PtW2 (#225), lattice fixed to that of W2Ni
functional: SevenNet-l3i5 (machine-learned potential)
minimum optical phonon frequency ω_min at the Γ point (imaginary modes negative): 167.0 1/cm

Zn2MgO3 (#156), under biaxial strain of +2.4% in the (0001) plane
functional: rigid-ion Morse (force field)
cell volume per atom: 11.8 Å^3/atom

GeSiO4 (#82), under biaxial strain of -1.2% in the (110) plane
functional: r2SCAN
strain-induced change in total energy: 1.323 meV per atom
mean in-plane normal stress in the tension-positive convention: -0.949 GPa

Sn3CuO4 (#99)
functional: MACE-MPA-0 (machine-learned potential)
remark: doubtful: it includes the strain energy of another functional's geometry
formation energy from the elements: -1.19 eV atom⁻¹

α-KHF2
functional: MACE-MPA-0 (machine-learned potential)
cell volume per atom: 14.4 Å^3/atom
experiment: volume 13.68 Å³/atom (diffraction)

Cu7Ni (#12), under biaxial strain of +2.4% in the (001) plane
functional: PBEsol
cell volume per atom: 11.6 Å^3/atom

BiAg3O3 (#161)
functional: PBEsol+D3(BJ)
remark: doubtful: it includes the strain energy of another functional's geometry
formation energy from the elements: -0.38 eV atom⁻¹

AlCuI3Br (#8)
functional: PBE+D3(BJ)
cell volume per atom: 29.4 Å^3/atom

Hf2Ni2Al (P4/mbm)
functional: PBE
N(E) within ~0.2 eV of E_F: 0.665 states/eV per atom

Zr4C3N (#166)
functional: SevenNet-l3i5 (machine-learned potential)
cell volume per atom: 13.0 Å^3/atom

SnMo3Se8, 2D sheet
functional: PBE+D3(BJ)
N(E) within ~0.2 eV of E_F: 0.325 states/eV per atom

NbZrHfN3 (#44)
functional: PET-MAD-S 1.6 (machine-learned potential)
remark: without LO-TO splitting
highest Γ-point phonon frequency: 526 1/cm

PdRu (#123)
functional: PBE
cell volume per atom: 14.5 Å^3/atom

CrWNb2N4 (#38), under biaxial strain of -2% in the (001) plane
functional: PBEsol
unit cell dimension a: 2.812 angstrom
cell length b: 5.481 angstrom
c lattice constant: 10.00 angstrom
density ρ: 10.29 g/cm³
nearest-neighbor distance averaged over all atoms: 2.125 angstrom
shortest N–neighbor distance in the first coordination shell: 2.111 angstrom

CoFeB (#8)
functional: LAK
N(E) within ~0.4 eV of E_F: 0.470 states/eV per atom
spin polarisation of the electronic states near the Fermi level: -50.31 %
maximum local spin moment: 2.624 Bohr magnetons

PtNi2Co2Si3 (#6)
functional: PBE
density ρ: 8.594 g/cm³
nearest-neighbor distance averaged over all atoms: 2.325 angstrom
unit cell dimension a: 5.638 angstrom
cell length b: 2.757 angstrom
c lattice constant: 6.400 angstrom
β (conventional cell): 91.71 °

vacancy-ordered double perovskite Cs2SnCl6 (Fm-3m), -2% biaxial strain in the (001) plane
functional: CHGNet 0.3.0 (machine-learned potential)
strain-induced change in total energy: 0.906 meV per atom
mean in-plane normal stress in the tension-positive convention: -0.224 GPa

cubic BaF2
functional: GW (G0W0@LDA)
calculated minimum direct energy gap: 9.906 eV
experiment: smallest direct gap 11.0 eV (fluorite, single crystal, Γ15-Γ1 interband transition, above exciton peak, reflection spectra)

BiCdMg2Cl3 (#123)
functional: PBE
density ρ: 4.299 g/cm³
nearest-neighbor distance averaged over all atoms: 2.806 angstrom
unit cell dimension a: 5.736 angstrom
c lattice constant: 5.592 angstrom
average distance from the Bi site to its 6 nearest neighbors: 2.844 angstrom

HfBaN2 (#160), under biaxial strain of +1.2% in the (0001) plane
functional: PBEsol
calculated minimum direct energy gap: 2.238 eV
experiment: unstrained HfBaN2 (P4/nmm): smallest direct gap 2.18 eV (298 K, diffuse reflectance)

MnZn3 (Pm-3m)
functional: LDA
remark: not the ground state
N(E) within ~0.2 eV of E_F: 0.523 states/eV per atom
average Fermi velocity: 5.074 10⁵ m/s
spin polarisation of the electronic states near the Fermi level: -16.35 %
maximum local spin moment: 2.802 Bohr magnetons
polycrystalline Poisson's ratio ν (Hill average): 0.274
longitudinal sound speed in the polycrystalline material: 4.974 km s⁻¹
experiment: MnZn3 (α): ordered moment 2.5 μB (for Mn, neutron diffraction)

Nb2MnO6 (#136), ε_[110] = +0.8%, uniaxial
functional: PBEsol
avg. transverse strain ε_T: -0.119 %

Al2InBN4 (#156)
functional: PBE
unit cell dimension a: 3.116 angstrom
c lattice constant: 10.23 angstrom
density ρ: 4.545 g/cm³
nearest-neighbor distance averaged over all atoms: 1.802 angstrom

SnIn2Cu2Sb (#115)
functional: RPBE
calculated energy gap: 0.00 eV